Simulation summary

Within HISS, tetragonal zircon bismuth orthovanadate (I4$_1$/amd, no. 141) (+0.75% (001) biaxial strain) (remark: without LO-TO splitting) is found to have a top optical phonon of 931 cm⁻¹. In the lab, unstrained BiVO4 (I41/amd) shows a highest zone-centre phonon of 858 cm⁻¹ (Raman).
Within DFT (PBEsol), monoclinic carbon dioxide (C2, no. 5) (-1% (001) biaxial strain) (remark: without LO-TO splitting) is found to have a top optical phonon of 1304 cm⁻¹. In experiments on CO2 (alpha-CO2 (cubic), Pa-3), the highest zone-centre phonon is 2344 cm⁻¹ (film, 65 K, infrared transmission spectroscopy).
NaCaAlH6 (F-43m) (on the lattice of NaSrAlH6) was studied in DFT (r2SCAN) (remark: without LO-TO splitting), where its top optical phonon equals 1568 cm⁻¹.
Ta2Pd (P4/nmm) (at 2 GPa) was studied in CHGNet 0.3.0 (machine-learned potential) (remark: without LO-TO splitting), where its top optical phonon equals 147 cm⁻¹.
tetragonal Al$_5$As$_2$Sb$_3$ (I$\bar{4}$m2, no. 119) was studied in DFT (r2SCAN) (remark: without LO-TO splitting), where its top optical phonon equals 360 cm⁻¹.
Within DFT (r2SCAN), tetragonal Ta-Rh compound TaRh (P4/mmm, no. 123) (fixed VRh cell) (remark: without LO-TO splitting) is found to have a top optical phonon of 279 cm⁻¹.
trigonal TiPdB (titanium palladium boride) (P$\bar{3}$m1, no. 164) was studied in MACE-MPA-0 (machine-learned potential) (remark: without LO-TO splitting), where its top optical phonon equals 688 cm⁻¹.
Within DFT (r2SCAN), orthorhombic Cs$_3$TaO$_2$S$_2$ (Imm2, no. 44) (fixed Cs$_3$VO$_2$S$_2$ cell) (remark: doubtful: it relaxed to a cell whose proportions differ from the given one's by over 8%; without LO-TO splitting) is found to have a top optical phonon of 854 cm⁻¹.
Within PET-OMAD-S (machine-learned potential), hexagonal TiHf$_2$B$_6$ (titanium hafnium boride) (P6/mmm, no. 191) (remark: without LO-TO splitting) is found to have a top optical phonon of 869 cm⁻¹.
TaRhCo4 (F-43m) was studied in PET-OMat-S (machine-learned potential) (remark: without LO-TO splitting), where its top optical phonon equals 360 cm⁻¹.
Cd2ZnS3 (Cmc21) was studied in DFT (PBEsol) (remark: without LO-TO splitting), where its top optical phonon equals 319 cm⁻¹.
Within MACE-MPA-0 (machine-learned potential), tetragonal Ca-Ti-Cu compound CaTiCu$_2$ (P4/mmm, no. 123) (remark: without LO-TO splitting) is found to have a top optical phonon of 195 cm⁻¹.